Crystal, Symmetry, System, Method, Remark, Result, observed
Zr2Hf4CN5, Cm, -, MACE-MPA-0 (machine-learned potential), without LO-TO splitting, highest optical phonon frequency at Γ 526 cm⁻¹, -
Ga4Te3Se, P-3m1, P-3m1 order with 0% unlike pairs, r2SCAN+D3(BJ), -, heat of formation -0.46 eV per atom, -
Hf2N, P42/mnm, under biaxial strain of +2.4% in the (110) plane, PBEsol, -, out-of-plane strain normal to (110) -1.334 %, -
Al10CuPt4, I4/mmm, -1.2% axial strain in the [110] direction, PBE, -, avg. transverse strain ε_T 0.440 %, -
rutile-type RhO2, -, -, PBEsol, -, density of states N(E) averaged over approximately E_F ± 0.2 eV 0.611 states/eV per atom, -
AlBAsSb, R3m, -, PBEsol, -, heat of formation 0.05 eV per atom, -
cubic Ag2O, Pn-3m, -, PBEsol, -, C11 89.54 GPa; C12 87.28 GPa; C44 -2.13 GPa, -
ordered WS1.5Se0.5, P3m1, -, PBEsol, -, calculated lowest direct band-gap energy E_dir 1.431 eV, -
B2NP, Cm, -, revPBE, doubtful: it includes the strain energy of another functional's geometry, heat of formation -0.20 eV per atom, -
CdZnO2, Cm, -, PBEsol, -, cell volume per atom 13.7 Å3/atom, -
AlLuLa2O6, P4/mmm, -, PBEsol, -, cell volume per atom 12.8 Å3/atom, -
NiPS3, -, atomically thin sheet, PBE, not the ground state, magnetic moment 0.40 μB/atom, -
AlYO3, R-3, under biaxial strain of +1.5% in the (0001) plane, PET-OMAD-S (machine-learned potential), -, cell volume per atom 11.4 Å3/atom, unstrained AlYO3 (P63/mmc): volume 12.34 Å³/atom (diffraction)
HfGeO4, Cmmm, in the unit cell of HfSiO4, PBE, -, harmonic mean of the directional hole effective masses 1.637 m_e, -
SrLi4N2, I41/amd, -, MACE-MPA-0 (machine-learned potential), -, heat of formation -0.47 eV per atom, -
NiPdTi2Si4, Pm, -, WC, doubtful, density of states N(E) averaged over approximately E_F ± 0.2 eV 0.330 states/eV per atom, -